DFT results

Compound, Space group, Case, Functional, Result, experiment
Ag2HgGeSeTe3, "Aem2, #39", Cm order with 42% unlike pairs, PET-OMat-S (machine-learned potential), mean atomic volume 31.8 Å^3/atom, -
Be2HgSSe2, "Cmc21, #36", -, HSE06, calculated lowest direct band-gap energy E_dir 2.881 eV; reciprocal of the direction-averaged inverse hole effective mass 0.433 m_0, -
Mn2Co3Sn, "P-3m1, #164", -, HSE06, net spin moment 1.87 μB/atom, -
SrZrTeO6, "P312, #149", -, HSE06, me* 0.56 m_0, -
MoSn2S3Se3, "R3, #146", -, PBEsol+DMFT, maximum long-time d-shell magnetic moment in the paramagnetic phase 0.255 μB; largest equal-time local magnetic moment of any d shell 1.822 μB; quasiparticle mass enhancement 1.127, -
InAsS4, "I-4, #82", -, r²SCAN, bulk modulus K 19 GPa, -
Sr3CaSe4, Pm-3m, +1.12% shear strain between [110] and [001], LDA, strain energy 0.259 meV atom⁻¹; shear stress τ 0.266 GPa, -
Cs2LiCrH6, "P-3m1, #164", spins alternating (0001) planes, r²SCAN, lattice constant a 6.260 Å; length of lattice vector c 4.997 Å; mass density 3.239 g cm⁻³; avg. NN distance rNN 2.055 Å, -
ZrIr2Au, P4/mmm, "+2% uniaxial strain along [001], other dimensions held", revTPSS, "near-Fermi-level density of states (DOS, window half-width ≈ 0.2 eV) 0.793 states/eV per atom; mean magnitude of the group velocity on the Fermi surface 3.226 10⁵ m/s", -
Sn3SeTe2, "P3m1, #156", P3m1 order with 33% unlike pairs, r²SCAN, mean atomic volume 31.3 Å^3/atom, -
KNi3F10, "I-42m, #121", -, r²SCAN, highest spin magnetic moment among all atomic sites 2.130 μB, -
Ta5Al, "C2/m, #12", at 3 GPa, r²SCAN, mean atomic volume 17.5 Å^3/atom, -
BeMnS2, "I-42d, #122", at 4.5 GPa, LAK, net spin moment 0.00 μB/atom, -
Ba2ZnBi2, "Cmc21, #36", -, PET-OMat-S (machine-learned potential), mean atomic volume 39.6 Å^3/atom, "Ba2ZnBi2 (Ibam): volume 36.96 Å³/atom (200 K, diffraction)"
Au5Al, Pmmn, -, r²SCAN, bulk modulus K 145 GPa, -
Nb5Te4, "I4/m, #87", +3% uniaxial strain along [001], optB88-vdW, "near-Fermi-level density of states (DOS, window half-width ≈ 0.2 eV) 0.673 states/eV per atom", -
Zr4Au, "C2/m, #12", -, vdW-DF-cx, "near-Fermi-level density of states (DOS, window half-width ≈ 0.2 eV) 1.118 states/eV per atom", -
InGe2Te3, "Immm, #71", -, r²SCAN, mean atomic volume 27.9 Å^3/atom, -
AgNi2VS4, "P-42m, #111", -, PBEsol+DMFT, maximum long-time d-shell magnetic moment in the paramagnetic phase 0.421 μB; largest equal-time local magnetic moment of any d shell 1.768 μB; quasiparticle mass enhancement 1.839, -
Sn2TiO4, "P42/mbc, #135", -, r²SCAN, mean atomic volume 15.5 Å^3/atom, -
TaCoNi2, Amm2, -, r²SCAN, "near-Fermi-level density of states (DOS, window half-width ≈ 0.2 eV) 0.368 states/eV per atom", -
Ni4AgSn2Sb, I4/mmm, -, r2SCAN+rVV10, mean atomic volume 16.9 Å^3/atom, -
Pb2SiS4, "Ama2, #40", -, r²SCAN, reciprocal of the direction-averaged inverse hole effective mass 0.947 m_0, -
ordered Cd0.75Hg0.25S, "Amm2, #38", -, PBEsol, mean atomic volume 26.3 Å^3/atom, -